First-principles data

Heusler FeCo2Ge (Fm-3m) (-0.8% uniaxial strain along [111]) was studied in r2SCAN meta-GGA, where its magnetic moment equals 1.50 Bohr magnetons per atom. Experiment gives unstrained FeCo2Ge (Fm-3m) a saturation moment per atom of 1.498 μB (polycrystal, saturation magnetization).
Within r2SCAN meta-GGA, NbO₉TiW (No. 156) (remark: doubtful) is found to have an atomic volume of 14.4 Å³/atom.